| crystal | space group | system | theory | result | experimental value |
|---|---|---|---|---|---|
| monoclinic Rb$_2$YScSe$_4$ | No. 10 | - | HSE06 | lattice constant a 7.143 Å; lattice parameter b 4.124 Å; length of lattice vector c 8.274 Å; volumetric mass density 4.415 g/cm3; mean nearest-neighbour distance 2.943 Å; cell angle beta (conventional cell) 106.7 degrees | - |
| tetragonal TiAgAl$_2$ | No. 123 | - | r2SCAN | lattice constant a 2.883 Å; length of lattice vector c 7.745 Å; volumetric mass density 5.410 g/cm3; mean nearest-neighbour distance 2.808 Å | - |
| monoclinic ordered Al$_2$Se$_{1.5}$S$_{1.5}$ | No. 8 | under uniaxial strain of -0.5% in the [001] direction | r2SCAN+D3(BJ) | lattice constant a 19.28 Å; lattice parameter b 3.662 Å; length of lattice vector c 6.274 Å; volumetric mass density 3.473 g/cm3; mean nearest-neighbour distance 2.317 Å; shortest S–X distance (X in the first shell) 2.201 Å | - |
| trigonal Zr$_3$S$_5$Te | No. 156 | - | r2SCAN+rVV10 | lattice constant a 3.719 Å; length of lattice vector c 18.13 Å; volumetric mass density 4.294 g/cm3; mean nearest-neighbour distance 2.602 Å | - |
| trigonal Cu$_2$GaAlO$_4$ | No. 164 | under 8 GPa pressure | r2SCAN | lattice constant a 2.856 Å; length of lattice vector c 11.33 Å; volumetric mass density 5.973 g/cm3; mean nearest-neighbour distance 1.861 Å; shortest O–X distance (X in the first shell) 1.839 Å; longest O–X distance (X = first-shell neighbor) 1.949 Å | - |
| trigonal HfTiSn$_2$C$_4$ | No. 156 | biaxial ε$_∥$ = -3%, (11$\bar{2}$0) plane | r2SCAN | lattice constant a 3.467 Å; length of lattice vector c 11.09 Å; volumetric mass density 7.168 g/cm3; mean nearest-neighbour distance 2.089 Å; shortest Hf–X distance (X in the first shell) 2.125 Å; longest Hf–X distance (X = first-shell neighbor) 2.149 Å | - |
| tetragonal Pt$_5$Ag | No. 123 | - | r2SCAN | lattice constant a 2.781 Å; length of lattice vector c 12.09 Å; volumetric mass density 19.25 g/cm3; mean nearest-neighbour distance 2.780 Å | - |
| WNi3Zn2 | P4/mmm | - | r2SCAN | lattice constant a 2.665 Å; length of lattice vector c 10.20 Å; volumetric mass density 11.25 g/cm3; mean nearest-neighbour distance 2.517 Å; mean separation ⟨d⟩ between zinc and its 12 closest neighbors 2.555 Å | - |
| orthorhombic RuGa$_2$ | No. 70 | biaxial ε$_∥$ = -2%, (100) plane | r2SCAN | lattice constant a 4.792 Å; lattice parameter b 8.023 Å; length of lattice vector c 8.508 Å; volumetric mass density 9.769 g/cm3; mean nearest-neighbour distance 2.524 Å; shortest Ru–X distance (X in the first shell) 2.524 Å | RuGa2 (orthorhombic TiSi2 type, Fddd): a = 8.19, c = 8.712 Å (ceramic, powder XRD, on the paper's own axes) |
| cubic MnGe$_4$ | No. 229 | - | PBEsol | lattice constant a 5.624 Å; volumetric mass density 6.449 g/cm3; mean nearest-neighbour distance 2.435 Å | - |
| trigonal GaAl$_2$P$_3$ | No. 156 | under 2 GPa pressure | r2SCAN | lattice constant a 3.838 Å; length of lattice vector c 9.396 Å; volumetric mass density 3.002 g/cm3; mean nearest-neighbour distance 2.349 Å; shortest P–X distance (X in the first shell) 2.348 Å; longest P–X distance (X = first-shell neighbor) 2.354 Å | - |
| orthorhombic Ag$_2$O$_3$ (disilver trioxide) | No. 43 | under uniaxial strain of +1.5% in the [001] direction | HSE06 | lattice constant a 10.40 Å; lattice parameter b 12.69 Å; length of lattice vector c 3.876 Å; volumetric mass density 6.851 g/cm3; mean nearest-neighbour distance 1.958 Å; shortest Ag–X distance (X in the first shell) 1.936 Å | Ag2O3 (Fdd2): a = 10.49, b = 12.869, c = 3.664 Å (diffraction, on the paper's own axes); unstrained Ag2O3 (Fdd2): density 7.084 g/cm³ |
| theta-Al2O3 | C2/m | at 6 GPa | r2SCAN | lattice constant a 11.65 Å; lattice parameter b 2.884 Å; length of lattice vector c 5.580 Å; volumetric mass density 3.723 g/cm3; mean nearest-neighbour distance 1.771 Å; shortest O–X distance (X in the first shell) 1.743 Å | Al2O3 (C2/m): a = 11.86, c = 5.63 Å (powder, X-ray diffraction, on the paper's own axes); Al2O3 (θ, monoclinic, C2/m) at ambient pressure: density 3.56 g/cm³ |
| orthorhombic Re$_5$Ga | No. 65 | - | r2SCAN | lattice constant a 3.982 Å; lattice parameter b 11.04 Å; length of lattice vector c 4.005 Å; volumetric mass density 18.88 g/cm3; mean nearest-neighbour distance 2.670 Å; shortest Re–X distance (X in the first shell) 2.622 Å | - |
| trigonal HfPtSe$_3$Te | No. 156 | - | r2SCAN+D3(BJ) | lattice constant a 3.800 Å; length of lattice vector c 11.97 Å; volumetric mass density 8.186 g/cm3; mean nearest-neighbour distance 2.628 Å | - |
| triclinic Na$_3$InI$_2$Cl$_4$ | No. 2 | biaxial ε$_∥$ = +1%, (001) plane | HSE06 | lattice constant a 7.319 Å; lattice parameter b 7.375 Å; length of lattice vector c 7.362 Å; volumetric mass density 3.164 g/cm3; mean nearest-neighbour distance 2.707 Å; shortest Cl–X distance (X in the first shell) 2.576 Å | - |
| monoclinic Cu$_2$In$_2$SSe$_3$ | No. 5 | - | r2SCAN | lattice constant a 12.88 Å; lattice parameter b 5.728 Å; length of lattice vector c 5.734 Å; volumetric mass density 5.486 g/cm3; mean nearest-neighbour distance 2.395 Å; cell angle beta (conventional cell) 116.4 degrees | - |
| corundum vanadium(III) oxide | No. 167 | - | PBEsol | lattice constant a 4.774 Å; length of lattice vector c 14.23 Å; volumetric mass density 5.316 g/cm3; mean nearest-neighbour distance 1.947 Å; shortest O–X distance (X in the first shell) 1.947 Å; longest O–X distance (X = first-shell neighbor) 2.012 Å | a = 4.952, c = 14.005 Å (corundum, 298 K), density 4.87 g/cm³ (corundum, given as specific gravity) |
| MnPd2Sn | Fm-3m | - | r2SCAN | lattice constant a 6.390 Å; volumetric mass density 9.837 g/cm3; mean nearest-neighbour distance 2.767 Å | a = 6.383 Å (L2_1) |
| rhombohedral K$_3$RbBeP$_2$ | No. 160 | - | r2SCAN | lattice constant a 5.663 Å; length of lattice vector c 25.09 Å; volumetric mass density 1.957 g/cm3; mean nearest-neighbour distance 2.745 Å | - |
| monoclinic Ti$_2$TaMoNb$_2$C$_6$ | No. 5 | - | r2SCAN | lattice constant a 5.395 Å; lattice parameter b 9.353 Å; length of lattice vector c 5.396 Å; volumetric mass density 8.155 g/cm3; mean nearest-neighbour distance 2.184 Å; cell angle beta (conventional cell) 109.4 degrees | - |
| Ca2PdNiZn | Imm2 | at 20 GPa | r2SCAN | lattice constant a 3.988 Å; lattice parameter b 7.935 Å; length of lattice vector c 5.207 Å; volumetric mass density 6.262 g/cm3; mean nearest-neighbour distance 2.513 Å; shortest Pd–X distance (X in the first shell) 2.494 Å | - |
| rhombohedral Bi$_3$SbSe$_2$Te$_4$ | No. 160 | under uniaxial strain of -1.5% in the [1$\bar{1}$00] direction | r2SCAN+D3(BJ) | lattice constant a 4.241 Å; length of lattice vector c 61.20 Å; volumetric mass density 7.335 g/cm3; mean nearest-neighbour distance 2.987 Å; shortest Bi–X distance (X in the first shell) 2.869 Å; longest Bi–X distance (X = first-shell neighbor) 3.261 Å | - |
| monoclinic CaGe$_3$S$_4$ | No. 6 | - | rVV10 | lattice constant a 4.082 Å; lattice parameter b 3.890 Å; length of lattice vector c 11.32 Å; volumetric mass density 3.569 g/cm3; mean nearest-neighbour distance 2.572 Å; cell angle beta (conventional cell) 91.63 degrees | - |